First-principles data

DFT-LDA gives Al (P6/mmm) (remark: doubtful) a mean Fermi velocity ⟨v_F⟩ of 13.82 10⁵ m/s.
GGA-PBEsol predicts that intermetallic Cr₃Mo₃Sn₂ (R3̄) has a volume per atom of 14.8 Å³ per atom.
DFT-LDA predicts that vacancy-ordered double perovskite Rb2SeBr6 (Fm-3m) (-1.2% uniaxial strain along [111]) (remark: doubtful) has a conduction-band effective mass of 0.41 m₀.
HSE06+BSE predicts that ZnSc2SnO6 (R3) (on the lattice of ZnIn2SnO6) (remark: doubtful: differences from other cells or methods may come from unequal k-meshes, smearings or other settings) has a 589 nm refractive index of 2.134.
PBEsol+SOC predicts that USbS (I4/mmm) has a magnetic moment of 0.68 μ_B/atom.
B3LYP predicts that Mg₆Si₂NF (Fm3̄m) ((111) in-plane biaxial strain of -1.6%) has a volume per atom of 15.4 Å³ per atom.
r²SCAN predicts that intermetallic Nb₃Mo₁₃ (Amm2) has a volume per atom of 16.0 Å³ per atom.
rev-vdW-DF2 gives BiSbSe₂Te (P3m1) a volume per atom of 30.6 Å³ per atom.
HSE gives NaBaCdSb (sodium barium cadmium antimonide) (F4̄3m) a volume per atom of 33.1 Å³ per atom.
GGA-PBEsol gives AlTi4Mo5 (P4/mmm) (remark: doubtful) a mean density of states in a window of roughly ±0.2 eV centred on E_F of 1.203 states/eV per atom.
SevenNet-0 (machine-learned potential) gives intermetallic RuFeCu₄ (Pmmm) a bulk modulus K of 143 GPa.
PET-OMat-S (machine-learned potential) predicts that intermetallic La₃Ru₂Sn₃ (C2/m) has a bulk modulus K of 66 GPa.
HSE predicts that WV₃S₂Se₆ (P3m1) (in the WMo₃S₂Se₆ lattice) has a magnetic moment of 0.25 μ_B/atom.
GGA-PBEsol predicts that RbPtO₆I (P312) has a Voigt–Reuss–Hill shear modulus of 25.42 GPa, a VRH-averaged elastic modulus E of 66.36 GPa, a stiffness matrix element C11 of 160.3 GPa, a stiffness matrix element C12 of 82.84 GPa and a stiffness matrix element C13 of 20.76 GPa.
r2SCANh gives CdSc₂SnO₆ (cadmium scandium tin oxide) (R3) (-1% uniaxial strain parallel to [0001]) a strong-absorption onset (α = 10 μm⁻¹) of 5.166 eV, an optical reflectance for 589 nm light of 11.46 %, a 589 nm refractive index of 2.024, an extinction coefficient κ (λ = 589 nm) of 0.000, a 193 nm refractive index of 2.663 and an extinction coefficient κ (λ = 193 nm) of 0.601.
r²SCAN predicts that H₈Zn₃P₂O₁₂ (P2₁/c) has a lowest zone-center optical phonon frequency (negative if imaginary) of 68.72 cm-1.
SevenNet-0 (machine-learned potential) gives ScOF (R3̄m) a bulk modulus K of 130 GPa.
MACE-MPA-0 (machine-learned potential) predicts that RbSmO₂ (rubidium samarium oxide) (R3̄m) (-0.75% uniaxial strain parallel to [0001]) has a volume per atom of 18.6 Å³ per atom. In experiments on unstrained RbSmO2 (R-3m), the volume is 18.23 Å³/atom (diffraction).
HSE gives Hf2CAs (P63/mmc) (on the lattice of Hf2CSb) a computed VBM–CBM gap of 0.00 eV.
rVV10 predicts that C₇H₆N₄S₃ (P1̄) (remark: doubtful: the cell isn't fully relaxed) has a conduction-band effective mass of 2.47 m₀.
rigid-ion Morse (force field) predicts that BaCaAl₂O₅ (barium calcium aluminum oxide) (Cm) has a volume per atom of 12.6 Å³ per atom.
SevenNet-0 (machine-learned potential) predicts that Sc₆CoSe₂ (scandium cobalt selenide) (P6̄2m) has a Voigt–Reuss–Hill shear modulus of 27.78 GPa, a VRH-averaged elastic modulus E of 75.02 GPa, a stiffness matrix element C11 of 109.5 GPa, a stiffness matrix element C12 of 66.97 GPa, a stiffness matrix element C13 of 63.55 GPa and a stiffness matrix element C33 of 152.0 GPa.
GGA-PBEsol predicts that beta-HgS (F-43m) (+3.6% uniaxial strain along [110]) has a volume per atom of 25.7 Å³ per atom. Experimentally, unstrained HgS (F-43m) has a volume of 25.05 Å³/atom (diffraction).
MGGAC gives intermetallic Sc₂CoPb (P4/mmm) a mean Fermi velocity ⟨v_F⟩ of 5.085 10⁵ m/s and a degree of spin polarisation around E_F of 3.11 %.